PbMg8Be7Te16 in I-4 by HSEsol => average volume per atom 28.3 Å3/atom
LaNiP in P6_3/mmc, hexagonal by DFT (r2SCAN) => average volume per atom 19.2 Å3/atom
α-Ga4GeO8 in C2/m by r²SCAN+rVV10 => average volume per atom 10.8 Å3/atom [experimental value: volume = 10.84 Å³/atom (diffraction)]
NbP in Fm-3m, cubic, spin-paired calculation by DFT (r2SCAN) => average volume per atom 16.2 Å3/atom